DFT results

GaBr2I (space group P-1), at 4 GPa | rVV10 | mean atomic volume: 28.9 Å^3/atom
Hf3S3Se2Te (space group P3m1, No. 156) | HSE06 | density of states within about 0.2 eV of the Fermi energy: 0.102 states/eV per atom
AlN (space group Fm-3m), -1.2% biaxial strain in the (001) plane | mBEEF | mean atomic volume: 8.0 Å^3/atom; vs experiment: unstrained AlN (P63mc): volume = 10.43 Å³/atom (diffraction)
Au2Tl2I3Br5 (space group P1, No. 1), -1.5% equibiaxial strain in (001) | rVV10 | mean atomic volume: 34.9 Å^3/atom
WMoRu4Ir2 (space group Amm2) | HSE06 (remark: doubtful: it includes the strain energy of another functional's geometry) | formation enthalpy: -0.29 eV/atom
Cu2In2Te3S (space group C2) | BEEF-vdW | mean atomic volume: 29.4 Å^3/atom
Ba2Nb2O7 (space group C2/m) | r²SCAN | lattice constant a: 8.001 angstrom | length of lattice vector b: 10.50 angstrom | unit-cell edge length c: 5.454 angstrom | mass per unit volume: 4.233 g cm⁻³ | mean nearest-neighbor separation: 1.992 angstrom | β (conventional cell): 101.4 °
HfSiC2 (space group P3m1, No. 156), uniaxial strain ∥ [0001]: +1% | PBEsol on HSE06 bands + SOC (remark: doubtful) | 300 K electron mobility averaged over x, y and z: 584.9 cm²/Vs | electron mobility μe at 300 K averaged over directions normal to the stress axis: 811.0 cm²/Vs
NaSc2BiO6 (space group R3, No. 146), under 8 GPa | revPBE0+SOC (remark: without LO-TO splitting) | highest optical phonon frequency at Γ: 695 1/cm
Fe2Bi2O7 (space group C2/m) | rev-vdW-DF2 | net magnetization: 0.55 μB/atom
TePI (space group P3m1, No. 156) | PET-MAD-S 1.6+D3(BJ) (machine-learned potential) (remark: without LO-TO splitting) | highest optical phonon frequency at Γ: 323 1/cm
ordered InAs0.25Sb0.75 (space group I-42m, No. 121) | r²SCAN | mean atomic volume: 33.4 Å^3/atom